Simulation summary

Calculations on CdRuGa in Cmcm, #63 with DFT (PBEsol) yield an average DOS within approximately ±0.2 eV of the Fermi level of 0.394 states/eV per atom.
Calculations on C4H4Cl2HgN2 in C2/c with DD-PBE0 yield a calculated electronic band gap of 4.64 eV.
With WC, we obtain for K4AuI2Cl in Imma, #74 (remark: doubtful) a directionally averaged hole effective mass (harmonic mean) of 1.971 m0.
Calculations on TiMo3Se6Te2 in Imm2, #44 with rev-vdW-DF2 yield an average DOS within approximately ±0.4 eV of the Fermi level of 0.490 states/eV per atom.
Calculations on Ni6SiGe in P4/mmm, #123 (-2% uniaxial deformation along [100]) with r2SCAN meta-GGA yield a strain energy per atom of 2.978 meV atom⁻¹ and an applied uniaxial stress (σ > 0 for tension) of -4.157 GPa.
With DFT (PBEsol), we obtain for Y2CoWO6 in R-3, #148 a mean atomic volume of 11.4 Å³/atom.
With HSE06 hybrid DFT, we obtain for Sn2SeTe in Cm, #8 (same cell size and shape as Pb2SeTe) a strong-absorption onset (α = 10 μm⁻¹) of 1.528 eV, an optical reflectivity at a wavelength of 589 nm of 50.55 %, a RI at 589 nm of 5.298, an extinction coefficient κ (λ = 589 nm) of 1.785, a RI at 193 nm of 0.942 and an extinction coefficient κ (λ = 193 nm) of 1.950.
With CHGNet 0.3.0 (machine-learned potential), we obtain for CsNpCuS3 in Cmcm, #63 (+1% uniaxial deformation along [010]) a mean atomic volume of 26.3 Å³/atom. In the lab, unstrained CsNpCuS3 (Cmcm) shows a volume of 25.55 Å³/atom (100 K, diffraction).